Computed values

Si3C [P-4m2, No. 115], (001)-plane biaxial strain: +3.6%, cell clamped out of plane; GFN1-xTB (tight binding); density of states within about 0.2 eV of the Fermi level: 0.103 states/eV per atom; energy relative to the unstrained cell: 34.84 meV/atom; mean in-plane stress, positive in tension: 9.012 GPa
CoAg2Cu [Ama2, No. 40], +2% [010] uniaxial strain, lateral dimensions fixed; DFT-PBE; density of states within about 0.2 eV of the Fermi level: 0.753 states/eV per atom; spin polarisation near the Fermi level: -57.45 %; largest spin moment on one atom: 1.630 μB
HgSe [P63/mmc]; DFT (LDA); density of states within about 0.2 eV of the Fermi level: 0.343 states/eV per atom; mean Fermi velocity: 5.388 10⁵ m/s; shear modulus (Hill average): 3.15 GPa; Young's modulus (Hill average): 9.32 GPa; Poisson's ratio (Hill average): 0.479 [experiment: HgSe (F-43m): shear modulus = 14.8 GPa (isotropic average of measured elastic constants), Poisson's ratio = 0.361 (isotropic average of measured elastic constants)]
AlB2-type ScB2; DFT-PBE; density of states within about 0.2 eV of the Fermi level: 0.303 states/eV per atom; mean Fermi velocity: 6.031 10⁵ m/s
InMnO3 [P63/mmc, No. 194], biaxially strained by -1.6% in the (0001) plane; DFT (LDA) (remark: not the ground state); density of states within about 0.2 eV of the Fermi level: 0.176 states/eV per atom; spin polarisation near the Fermi level: 8.11 %; largest spin moment on one atom: 3.610 μB [experiment: unstrained InMnO3 (hexagonal manganite, P63cm): ordered moment = 3.25 μB (for Mn, 1.5 K, neutron powder diffraction)]
InVCSn [P3m1, No. 156], at p = 1 GPa; DFT-r2SCAN; density of states within about 0.2 eV of the Fermi level: 0.503 states/eV per atom; mean Fermi velocity: 4.114 10⁵ m/s; spin polarisation near the Fermi level: 34.29 %; largest spin moment on one atom: 1.668 μB
rock-salt AgF; r2SCAN+D4 (remark: doubtful); density of states within about 0.2 eV of the Fermi level: 0.089 states/eV per atom
Cr3RuAs4 [P2/m]; DFT-r2SCAN; density of states within about 0.2 eV of the Fermi level: 0.437 states/eV per atom; spin polarisation near the Fermi level: 40.40 %; largest spin moment on one atom: 2.815 μB
Ga2Al2N3P [Pmm2, No. 25]; revPBE; density of states within about 0.2 eV of the Fermi level: 0.042 states/eV per atom
VCoB2 [I-4m2, No. 119], at p = 5 GPa; DFT-r2SCAN; density of states within about 0.2 eV of the Fermi level: 0.427 states/eV per atom
Sr2RuSnO6 [P4/mmm, No. 123]; DFT-PBE (remark: not the ground state; doubtful); density of states within about 0.2 eV of the Fermi level: 0.300 states/eV per atom
Ru2MoNi [P2/m, No. 10]; DFT-PBEsol; density of states within about 0.2 eV of the Fermi level: 1.143 states/eV per atom; mean Fermi velocity: 2.878 10⁵ m/s